Compound & Space group & Case & Method & Remark & Calculated band gap [eV] & experiment \\
\hline
RhCrCoSe$_4$ & Cm, #8 & spins parallel & DFT-HSE06 & - & 0.00 & - \\
C$_4$H$_{12}$F$_4$O$_2$Se$_2$Sn$_2$ & P-1, #2 & at 4 GPa & B1WC & - & 4.58 & - \\
TiKRbCl$_6$ & I-4, #82 & on the lattice of RbKZrCl6 & HLE16 & - & 2.12 & - \\
BTe & Fmm2, #42 & - & HSE06+D3 & doubtful: two programs disagree under rev-vdW-DF2 & 1.96 & - \\
Pd$_3$IrY$_2$ & R-3m, #166 & at 12 GPa & DFT-r2SCAN & - & 0.00 & - \\
GaNi$_2$RhSc$_4$ & R-3m, #166 & - & DFT-r2SCAN & - & 0.00 & - \\
In7GaP2As6 & Pmm2 & -1% biaxial strain in the (001) plane & B3LYP & - & 0.89 & - \\
CuScS$_2$ & R-3m, #166 & - & B1WC & - & 2.34 & CuScS2 (P3m1): band gap = 1.8 eV (optical absorption) \\
ZnLuGe & P6$_3$/mmc, #194 & - & rev-vdW-DF2 & - & 0.00 & - \\
PdPtNi$_6$ & Cm, #8 & - & DFT-r2SCAN & - & 0.00 & - \\
BiY$_4$Te$_3$ & Cmmm, #65 & - & DFT-PBEsol & - & 0.00 & - \\
Rb2Na2Cu2SbP & Pm & - & DFT-HSE06 & - & 0.89 & - \\
Ga$_2$Cu$_3$Ni$_3$ & Pmmm, #47 & - & BEEF-vdW & - & 0.00 & - \\
Rh$_3$Mn$_2$Sb & P-3m1, #164 & - & vdW-DF-C09 & - & 0.00 & - \\
SnVTeS$_2$Se & Cm, #8 & on the lattice of NbSnTeS2Se & HSE03 & - & 0.00 & - \\
Pt$_4$TiS$_3$Se$_7$ & P3m1, #156 & - & HSE06+D3(BJ) & doubtful & 0.25 & - \\